formula; space group; system; method; remark; result; lab value
MnNi4Ga3; R-3m; -; r2SCAN; -; volume per atom 12 A^3/atom; -
BaMn2O3; Immm; -; r2SCAN; -; "max. atomic moment 3.92 μ_B; μ_0M 0.00 T; min(E_non-FM) − E_FM -126 meV per magnetic atom"; ordered moment 4.7 μB (for Mn, roughly, at 3 K, by neutron diffraction, on a powder)
trigonal Zr₂TiC₃; P-3m1, #164; -; r²SCAN+DMFT at 600 K with a fixed double counting, paramagnetic; -; "gap in the paramagnetic DMFT spectral function 0.0 eV; mass renormalisation factor within DMFT 1.01; γ per formula unit (DMFT) 1.9 mJ/(mol K²); highest DMFT-calculated instantaneous local moment along the quantization axis 1.45 μ_B; largest long-lived local moment along one axis in paramagnetic DMFT 0.00 μ_B"; -
monoclinic Hf₂Ta₂C₃; C2/m, #12; (31-1) facet; r2SCAN; -; surface energy γ 2.1 J/m²; -
orthorhombic Ba₃SnRuO₇; Cmcm, #63; -; PBEsol+DMFT at 600 K; -; relative DMFT spectral weight of the magnetic ions at the poorer gap edge (taken as 0 for no gap or a gap set by a wide band) 76 %; -
CuSb2F12; P-1; (001) surface; r²SCAN+rVV10; -; surface energy γ 0.1 J/m²; -
triclinic CuVF₆; P-1, #2; -; DFT (HSE06); -; HSE06 starting-point band gap for G0W0 3.45 eV; -
monoclinic Sn₅S₆; C2/m, #12; (100) facet; r²SCAN+rVV10; -; ionization energy 5.4 eV; -
tetragonal Fe₆CoAl; P4/mmm, #123; (113) facet; r2SCAN; -; surface energy γ 2.5 J/m²; -
monoclinic Sr₂WO₅; C2/m, #12; -; HSE06; -; calculated bandgap 4.2 eV; Sr2WO5 (Pna21): band gap 4.0 eV (powder, UV-vis diffuse reflectance)
monoclinic SrSiN₂; P2₁/c, #14; -; AFQMC on the volume (with the RPA's size correction); -; "bulk modulus from auxiliary-field quantum Monte Carlo 115.1 GPa; V_AFQMC 13.70 A^3/atom; auxiliary-field quantum Monte Carlo correction to the volume -0.5 %"; volume 13.71 Å³/atom (150 K, diffraction)
B; Pnnm; -; HSE06; -; calculated bandgap 2.2 eV; band gap 2.1 eV (γ (orthorhombic))
hexagonal Zr₅AgBi₃; P6₃/mcm, #193; -; r2SCAN; -; "mass per unit volume 9.73 g/cm^3; E_compound − E_competing phases -38 meV per atom; cohesive energy 4.66 eV/atom; total DOS at the Fermi energy 0.46 per eV per atom"; -
orthorhombic SrCo₂GeN; Cmcm, #63; -; r2SCAN; -; calculated bandgap 0.0 eV; -
trigonal MnFe₄Ga; P3m1, #156; -; r2SCAN; -; formation energy per atom 0.0 eV/atom; -
hexagonal ZrO; -; -; the RPA on a reaction (on r²SCAN's orbitals); -; mean discharge potential against lithium with a lower cut-off of 0.05 V from the random-phase approximation (RPA) 0.40 V; -
monoclinic MoRu₂; C2/m, #12; -; r2SCAN; -; "ρλ product 8.1 10⁻¹⁶ Ω m²; (ρλ)_min (best transport axis) 6.4 10⁻¹⁶ Ω m²; ρλ along the worst axis 10.3 10⁻¹⁶ Ω m²; current spin polarization P (majority minus minority) 0.00 %"; -
tetragonal Mn₅Ga₂Al; I4/mmm, #139; -; r2SCAN; -; calculated bandgap 0.0 eV; -
rhombohedral Cu₃FeS₈; R-3, #148; -; r²SCAN+rVV10; -; "average voltage vs. Li down to 0.05 V 2.04 V; specific capacity for lithium down to 0.05 V 853 mAh/g; volume change on Li uptake down to 0.05 V 126 %"; -
Cu2HgSiTeS3; Cm; (001) surface; r2SCAN; perhaps lowered by a distortion; surface energy γ 0.6 J/m²; -
triclinic Rb₂Sb₄S₇; P-1, #2; -; diffusion Monte Carlo on cohesion (with LDA's fixed nodes); -; DMC cohesive energy 3.12 eV/atom; -
rhombohedral Sc₅Ru₄Pb; R-3m, #166; -; the RPA on formation and cohesion (on r²SCAN's orbitals); -; "formation energy from exact exchange plus RPA correlation (EXX+RPA) -0.52 eV/atom; RPA atomization energy per atom 5.42 eV/atom"; -
orthorhombic LiCu₃Si; Cmcm, #63; -; r2SCAN; -; "mass per unit volume 6.50 g/cm^3; E_compound − E_competing phases 32 meV per atom; cohesive energy 3.74 eV/atom; total DOS at the Fermi energy 0.23 per eV per atom"; -
trigonal BaSiTeO₆; P312, #149; -; r²SCAN+rVV10; -; formation energy per atom -2.3 eV/atom; -